| Crystal | Space group | Case | Method | Remark | Result | experiment |
|---|---|---|---|---|---|---|
| bcc Ar | - | under an applied pressure of 4 GPa | r2SCAN | - | calculated min. direct gap 10.04 eV | Ar (Fm-3m) at ambient pressure: band gap = 14.15 eV |
| BiN2F5 | Immm | - | GW (G0W0 from HSE06) | - | calculated min. direct gap 7.423 eV | - |
| SrNiSeO6 | P312 | - | LDA+U | - | calculated min. direct gap 1.768 eV | - |
| Cs2HgSe2 | C2/m | (001) biaxial strain, ε = +2.4% | HSEsol | - | calculated min. direct gap 2.448 eV | Cs2HgSe2 (Pbam): optical gap = 3.0 eV (at an unstated temperature, by diffuse reflectance, on a powder) |
| NaScTe2 | P6_3/mmc | - | HSE06 | - | calculated min. direct gap 2.128 eV; hole effective mass (harmonic mean over directions) 0.300 m_e | - |
| GaAsO4 | C222_1 | - | HSE06 | - | calculated min. direct gap 5.430 eV | - |
| C2N4O4Se3 | C2/c | - | rVV10 | - | calculated min. direct gap 0.963 eV | - |
| Pb7SSe5Te | R3m | - | PBEsol | - | calculated min. direct gap 0.249 eV | - |
| ordered Sn0.25Ge0.75O2 | C2/m | - | HSE06@PBE | - | calculated min. direct gap 3.141 eV | - |
| ordered Hf0.25Zr0.25Ti0.5O2 | Cm | - | r2SCAN+rVV10 | - | calculated min. direct gap 3.409 eV | - |
| RbAuSe | Cmcm | - | r2SCAN | - | calculated min. direct gap 2.406 eV | - |
| S | P3_221 | uniaxially strained by +1.5% along [0001] | HSE06+D3 | - | calculated min. direct gap 3.472 eV; strain-induced change in total energy 2.357 meV atom⁻¹; uniaxial tensile stress (negative in compression) 1.990 GPa | - |
| In2Ga4SeS5 | Cm | +3.6% shear strain between [010] and [100] | r2SCAN+D3(BJ) | - | calculated min. direct gap 1.487 eV | - |
| PbB2HfO6 | R-3 | - | HSE06 | - | calculated min. direct gap 5.861 eV; hole effective mass (harmonic mean over directions) 1.483 m_e | - |
| MgZrSi2O7 | C2 | - | HSE06 | - | calculated min. direct gap 6.393 eV; hole effective mass (harmonic mean over directions) 2.377 m_e | - |
| InGaSTe | Ima2 | at 6 GPa | MGGAC | doubtful: the gap is so narrow that the bands may be crossed or inverted | calculated min. direct gap 0.217 eV | - |